thorutite (thorium titanate)
functional: HSE
remark: without LO-TO splitting
highest Γ-point phonon frequency: 778 cm-1
expt.: highest zone-centre phonon 765 cm⁻¹ (brannerite (monoclinic), ceramic, Raman spectroscopy)

potassium dichloroiodate (KICl2) (P4/mmm)
functional: r²SCAN+rVV10
remark: without LO-TO splitting
highest Γ-point phonon frequency: 280 cm-1